Calculated properties

Crystal & Symmetry & Theory & Modulus of rigidity (G) [GPa] & Young modulus [GPa] & Negative ratio of transverse to axial strain & Calculated density [g/cm3] & K [GPa] & Elastic anisotropy (universal index) & observed \\
\hline
Ba4Nb2O9 (barium niobium oxide) & No. 176 & r²SCAN & 33.5 & 88.2 & 0.32 & 5.49 & 79.7 & 0.09 & - \\
Mg2SiSe4 & No. 121 & r2SCAN+rVV10 & 13.3 & 35.2 & 0.32 & 3.51 & 33.5 & 2.0 & - \\
Al2O3 (aluminum oxide) & No. 148 & r²SCAN & 141 & 345 & 0.23 & 3.79 & 207 & 0.48 & Al2O3 (R-3c): Poisson's ratio = 0.24 (cutting-tool ceramic); Al2O3 (phase not stated): shear modulus = 150 GPa (298 K), Young's modulus = 370 GPa (ceramic), density = 3.99 g/cm³ (theoretical density), bulk modulus = 255 GPa \\
beta-HgS & - & r2SCAN+rVV10 & 13.0 & 36.6 & 0.40 & 7.54 & 61.8 & 1.7 & density = 7730 kg/m³ (β, 298 K); HgS (cinnabar, P3121): bulk modulus = 19.4 GPa (powder, compressibility data) \\
La-Mg-Pd-Pt compound La3Mg3Pd2Pt & No. 189 & r²SCAN & 21.7 & 58.8 & 0.35 & 6.94 & 65.8 & 0.39 & - \\
Gd2CBr & No. 194 & r²SCAN & 46.1 & 114 & 0.23 & 7.82 & 71.4 & 0.07 & - \\
Mg-Pd-Ag compound Mg5Pd4Ag & No. 123 & r²SCAN & 27.5 & 75.1 & 0.37 & 6.73 & 93.9 & 7.1 & - \\
wulfenite (PbMoO4) & I41/a & r²SCAN & 26.2 & 70.5 & 0.34 & 6.79 & 75.0 & 0.86 & shear modulus = 24.45 GPa (298 K, Hill average from single-crystal elastic constants, ultrasonic pulse), Young's modulus = 66 GPa, Poisson's ratio = 0.348 (298 K, Hill average from single-crystal elastic constants, ultrasonic pulse), density = 6.811 g/cm³ (scheelite), bulk modulus = 70.8 GPa (wulfenite, single crystal, 298 K, adiabatic) \\
La2Pd4CuSi3 & P-4m2 & r²SCAN & 34.5 & 94.8 & 0.37 & 7.70 & 126 & 1.1 & - \\
Y3InN2 (yttrium indium nitride) & No. 194 & r²SCAN & 70.1 & 173 & 0.23 & 5.98 & 107 & 0.03 & - \\
Mo-Pd-Pt compound MoPd4Pt4 & No. 139 & r²SCAN & 82.0 & 221 & 0.35 & 16 & 244 & 0.52 & - \\
MnNiSb4 (manganese nickel antimonide) & No. 10 & r²SCAN & 35.4 & 90.1 & 0.27 & 7.34 & 63.8 & 2.3 & - \\
Sr3Cu2Ge4 (strontium copper germanide) & No. 12 & r²SCAN & 39.1 & 95.8 & 0.22 & 5.29 & 56.5 & 0.21 & - \\
Mg-Ir-Au compound Mg4IrAu3 & No. 123 & r²SCAN & 46.5 & 122 & 0.31 & 10.9 & 105 & 1.1 & - \\
Ru-Pt compound RuPt7 & No. 225 & r²SCAN & 70.0 & 193 & 0.38 & 20.1 & 260 & 0.31 & - \\
Sn2SiS4 & No. 14 & r2SCAN+rVV10 & 11.2 & 27.7 & 0.23 & 3.71 & 16.7 & 1.0 & density = 3.869 g/cm³ (monoclinic, X-ray density) \\
Nb2Mo3 & P4/mmm & r²SCAN & 88.2 & 235 & 0.33 & 9.55 & 234 & 0.64 & - \\
Ba2Sr3Ca4 & C2/m & r²SCAN & 5.3 & 14.0 & 0.31 & 2.47 & 12.6 & 6.0 & - \\
FePd4 & I4/m & r²SCAN & 54.3 & 148 & 0.37 & 11 & 184 & 1.7 & - \\
CsSi(P2O7)F & P21 & r²SCAN & 24.0 & 60.2 & 0.26 & 3.36 & 37.2 & 2.8 & - \\
BaAu2SnSb & I-4m2 & r2SCAN+rVV10 & 20.8 & 56.6 & 0.36 & 9.73 & 69.5 & 0.71 & - \\
MgFe2SnO6 (magnesium iron tin oxide) & No. 146 & r2SCAN+U & 88.0 & 228 & 0.30 & 5.44 & 187 & 0.13 & - \\
Sr-Pt-Au-In compound Sr2PtAuIn4 & No. 38 & r²SCAN & 27.6 & 70.7 & 0.28 & 8.47 & 50.9 & 0.88 & - \\
KFe2S3 & Cmcm & r²SCAN & 11.3 & 28.7 & 0.27 & 2.97 & 18.7 & 1.8 & density = 3.04 g/cm³ (rasvumite, from X-ray cell) \\
KBaPS4 & Pnma & r2SCAN+rVV10 & 9.7 & 25.3 & 0.30 & 2.91 & 18.7 & 2.8 & - \\
Co2O5P & No. 15 & r2SCAN+U & 52.5 & 142 & 0.35 & 4.40 & 155 & 1.3 & - \\
MnBa2Si2O7 & No. 15 & r2SCAN+U & 30.5 & 81.0 & 0.33 & 4.50 & 76.0 & 0.74 & - \\
Pt5CdAs (platinum cadmium arsenide) & No. 123 & r²SCAN & 63.9 & 174 & 0.36 & 16.9 & 204 & 0.53 & - \\
KHgC2N2I & No. 63 & r2SCAN+rVV10 & 7.5 & 19.8 & 0.32 & 4.15 & 18.8 & 1.0 & - \\
Cs2CaTa6Cl18 (cesium calcium tantalum chloride) & No. 148 & r²SCAN & 14.4 & 35.7 & 0.24 & 4.97 & 22.5 & 0.52 & - \\
V-W-Mo compound VW4Mo4 & No. 69 & r²SCAN & 137 & 354 & 0.29 & 13.9 & 287 & 0.14 & - \\
K2BeF4 (potassium beryllium fluoride) & No. 62 & r²SCAN & 18.8 & 48.0 & 0.28 & 2.70 & 35.4 & 0.21 & - \\